Computed values

Crystal & Symmetry & Case & Method & Remark & Result & measured \\
\hline
ZrHfC2 & P4/mmm & - & PBEsol & - & density of states within about 0.2 eV of the Fermi level 0.142 states/eV per atom; shear modulus (Hill average) 179.4 GPa; Young's modulus (Hill average) 432.0 GPa; elastic constant C11 473.9 GPa; elastic constant C12 147.5 GPa; elastic constant C13 106.0 GPa & - \\
InAl2PAs2 & I-4m2 & +1.5% biaxial strain in the (001) plane & PBEsol & - & volume 23.9 Å³ per atom & - \\
BeZnS$_2$ (beryllium zinc sulfide) & #115 & uniaxially strained by -3.6% along [001] & HSE06 & - & calculated smallest direct gap 4.058 eV & - \\
rock-salt scandium monosulfide & - & - & r2SCAN & - & volume 17.7 Å³ per atom & volume 17.23 Å³/atom (diffraction) \\
intermetallic W$_7$Ta & #115 & - & EAM (force field) & without LO-TO splitting & highest zone-center phonon 274 cm⁻¹ & - \\
MgZnSe$_2$ (magnesium zinc selenide) & #115 & - & PBEsol+D3 & - & calculated band gap 1.75 eV & - \\
wurtzite aluminum phosphide & - & - & PBE & - & volume 20.9 Å³ per atom & - \\
TaNbN$_2$ (tantalum niobium nitride) & #123 & - & MACE-MPA-0 (machine-learned potential) & without LO-TO splitting & highest zone-center phonon 417 cm⁻¹ & - \\
HfTaC2 & P-6m2 & - & r2SCAN & - & formation energy -0.76 eV per atom & - \\
hexagonal palladium monotelluride & - & - & PBEsol & - & resistivity times mean free path, ρλ (along c) 6.850 10⁻¹⁶ Ω m² & - \\
ZB indium phosphide & - & - & PBEsol & - & electron effective mass 0.04 electron masses & electron mass 0.077 m_e (conductivity) \\
rock-salt lanthanum antimonide & #225 & - & PBEsol & - & shear modulus (Hill average) 30.93 GPa; Young's modulus (Hill average) 78.64 GPa; elastic constant C11 143.6 GPa; elastic constant C12 14.14 GPa; elastic constant C44 17.92 GPa; highest zone-centre vibration of the computed cell 138.1 cm⁻¹ & - \\
rhombohedral aluminum carbide & #166 & uniaxially strained by +0.75% along [0001] & PET-OMat-S (machine-learned potential) & - & mean lattice thermal conductivity at 300 K 22.41 W/(m K); lattice thermal conductivity across the c axis at 300 K 23.57 W/(m K); lattice thermal conductivity along the c axis at 300 K 20.08 W/(m K); mean lattice thermal conductivity at 300 K with a single isotope of each element 22.45 W/(m K) & - \\
Cs$_3$KI$_4$ (cesium potassium iodide) & #221 & - & PBE & - & longitudinal speed of sound in a polycrystal 2.057 km/s; transverse speed of sound in a polycrystal 1.121 km/s; elastic Debye temperature 96.33 K & - \\
intermetallic CsK$_2$Bi & #225 & - & PBE0@PBE & - & calculated smallest direct gap 1.496 eV & - \\
rock-salt lutetium monosulfide & - & +1.5% (001) biaxial strain & PBEsol & - & resistivity times mean free path, ρλ (in the basal plane) 9.563 10⁻¹⁶ Ω m²; resistivity times mean free path, ρλ (along c) 9.026 10⁻¹⁶ Ω m²; energy relative to the unstrained cell 7.709 meV/atom; mean in-plane stress, positive in tension 4.120 GPa & - \\
alpha-gallium(III) oxide & #167 & under an applied pressure of 3 GPa & PBEsol & - & bulk modulus 232 GPa & Ga2O3 (R-3c) at ambient pressure: bulk modulus 220 GPa (powder, synchrotron X-ray diffraction in a diamond-anvil cell) \\
In$_2$GaN$_3$ (indium gallium nitride) & #164 & - & PET-OMAD-S (machine-learned potential) & - & formation energy 0.09 eV per atom & - \\
KLiTe & P4/nmm & +2% uniaxial strain along [001] & PBEsol & - & volume 29.3 Å³ per atom & unstrained KLiTe (P4/nmm): volume 30.12 Å³/atom (diffraction) \\
CsCl-type LaTl & Pm-3m & - & LDA & - & density of states within about 0.2 eV of the Fermi level 0.973 states/eV per atom; mean Fermi velocity 2.667 10⁵ m/s; shear modulus (Hill average) 15.03 GPa; Young's modulus (Hill average) 41.63 GPa; elastic constant C11 66.84 GPa; elastic constant C12 56.86 GPa & - \\
Zn3STe2 & I-4m2 & - & Stillinger-Weber (force field) & without LO-TO splitting & highest zone-center phonon 414 cm⁻¹ & - \\
Al$_2$PAs & #166 & - & LDA & - & volume 16.8 Å³ per atom & - \\
ZnHgTe$_2$ (zinc mercury telluride) & #115 & - & Stillinger-Weber (force field) & - & volume 30.9 Å³ per atom & - \\
B3 beryllium telluride & - & under an applied pressure of 4 GPa & PBEsol on HSE06 bands + SOC & - & electron mobility at 300 K (mean over directions) 640.5 cm²/(V s); hole mobility at 300 K (mean over directions) 886.4 cm²/(V s) & BeTe (zincblende, F-43m) at ambient pressure: hole mobility 20 cm²/(V s) (298 K) \\
cubic zinc sulphide & - & +2% (001) biaxial strain & PET-OMAD-S (machine-learned potential) & - & mean lattice thermal conductivity at 300 K 39.33 W/(m K); lattice thermal conductivity across the c axis at 300 K 38.81 W/(m K); lattice thermal conductivity along the c axis at 300 K 40.35 W/(m K); mean lattice thermal conductivity at 300 K with a single isotope of each element 44.38 W/(m K) & unstrained ZnS (F-43m): thermal conductivity 27 W/(m K) (300 K); unstrained ZnS (zincblende, F-43m): thermal conductivity 26.4 W/(m K) (273 K) \\
zinc telluride (ZnTe) & #216 & - & PET-OMat-S (machine-learned potential) & - & volume 29.5 Å³ per atom & volume 28.08 Å³/atom (diffraction) \\
YTl & R-3m & - & PBEsol & - & elastic constant C33 116.3 GPa; elastic constant C44 19.26 GPa; Poisson's ratio (Hill average) 0.347; longitudinal speed of sound in a polycrystal 3.161 km/s; transverse speed of sound in a polycrystal 1.529 km/s; elastic Debye temperature 172.7 K & - \\
copper dialuminide (CuAl$_2$) & #164 & - & LDA & - & density of states within about 0.2 eV of the Fermi level 0.218 states/eV per atom & - \\
cubic gallium phosphide & - & - & PBEsol on HSE06 bands + SOC & - & electron mobility at 300 K (mean over directions) 278.7 cm²/(V s); hole mobility at 300 K (mean over directions) 239.3 cm²/(V s) & electron mobility 150 cm²/(V s) (zincblende, 300 K), hole mobility 135 cm²/(V s) (295 K, Hall mobility) \\
Ca$_2$ZnN$_2$ (calcium zinc nitride) & #139 & - & PBEsol & - & volume 15.7 Å³ per atom & volume 16.26 Å³/atom (diffraction) \\
sperrylite (platinum diarsenide) & - & - & PET-OMAD-S (machine-learned potential) & - & volume 17.9 Å³ per atom & volume 17.70 Å³/atom (diffraction) \\
scandium monoselenide (ScSe) & #194 & in the ScTe lattice & PET-OMAD-S (machine-learned potential) & - & shear modulus (Hill average) 22.57 GPa; Young's modulus (Hill average) 54.00 GPa; elastic constant C11 56.37 GPa; elastic constant C12 3.54 GPa; elastic constant C13 24.52 GPa; elastic constant C33 53.70 GPa & - \\